DFT results

Within rVV10, L21 Ni2MnSn is found to have a Ni spin moment of 0.24 μB and a Mn spin moment of 3.47 μB.
trigonal Ba3NiTa2O9 (P-3m1) was studied in revPBE, where its Ni spin moment equals 1.61 μB.
As measured, KNiF3 (Pm-3m) has an ordered moment of 2.2 μB (cubic, for Ni, 4.2 K). cubic perovskite KNiF3 was studied in r²SCANh, where its Ni spin moment equals 1.73 μB.
When Ni3Al (Pm-3m) is measured, the ordered moment is 0.075 μB (cubic Cu3Au type (L1_2), for Ni, magnetisation). L12 Ni3Al was studied in BEEF-vdW, where its Ni spin moment equals 0.29 μB.
When Ni2MnGa (Fm-3m) is measured, the ordered moment is 0.24 μB (L2_1, for Ni, extrapolated to 0 K, polarised neutron scattering) and the ordered moment is 3.84 μB (L2_1 austenite, for Mn, neutron diffraction). Within r²SCAN+D4, cubic Heusler Ni2MnGa is found to have a Ni spin moment of 0.55 μB and a Mn spin moment of 3.63 μB.
Experiment gives NiCO3 (R-3c) an ordered moment of 1.9 μB (for Ni, at 4.5 K, by neutron diffraction, on a powder). Within r²SCAN0, gaspéite (NiCO3) is found to have a Ni spin moment of 1.77 μB.
Within BEEF-vdW, polydymite (Ni3S4) is found to have a Ni spin moment of 0.00 μB.
1T-NiTe2 was studied in PBE0, where its Ni spin moment equals 0.67 μB.
cubic Ni2TiAl (Fm-3m) was studied in BLYP, where its Ni spin moment equals 0.00 μB.
Experiment gives NiS (P63/mmc) an ordered moment of 1.66 μB (NiAs type, for Ni, 4.2 K, neutron diffraction). Within revTPSS, α-NiS is found to have a Ni spin moment of 0.85 μB.
In the lab, LiNiPO4 (Pnma) shows an ordered moment of 2.2 μB (olivine, for Ni). Within vdW-DF2, olivine LiNiPO4 is found to have a Ni spin moment of 1.58 μB.
CaCu5-type LaNi5 was studied in HSEsol, where its Ni spin moment equals 0.69 μB.
Within MS2, Ni2P (P-62m) is found to have a Ni spin moment of 0.00 μB.
Within r²SCANh, Ni3(BO3)2 kotoite is found to have a Ni spin moment of 1.71 μB.
infinite-layer LaNiO2 was studied in BEEF-vdW, where its Ni spin moment equals 0.76 μB.
Within GGA-PBE, trigonal Ni31Si12 (P321) is found to have a Ni spin moment of 0.00 μB.
Experiment gives NiI2 (R-3m) an ordered moment of 1.6 μB (for Ni, 4.2 K, neutron diffraction). CdCl2-type NiI2 was studied in optB86b-vdW, where its Ni spin moment equals 1.19 μB.
Within AM05, NiNb2O6 (Pbcn) is found to have a Ni spin moment of 1.48 μB.
Measurements on NiO (Fm-3m) find an ordered moment of 2 μB (for Ni, bulk). cubic NiO was studied in AM05, where its Ni spin moment equals 1.23 μB.
L21 Ni2TiGa was studied in HSE06+D3, where its Ni spin moment equals 0.22 μB and its Ti spin moment equals 0.18 μB.
Experimentally, NiS2 (Pa-3) has an ordered moment of 1.17 μB (for Ni, 4.2 K, neutron powder diffraction). vaesite (NiS2) was studied in r²SCAN-L, where its Ni spin moment equals 1.18 μB.
Within RPBE, Ni2ZrAl (Fm-3m) is found to have a Ni spin moment of 0.00 μB.
tetragonal Ni3P was studied in optB86b-vdW, where its Ni spin moment equals 0.00 μB.
Within r²SCANh, C16 Zr2Ni (I4/mcm) is found to have a Ni spin moment of 0.00 μB.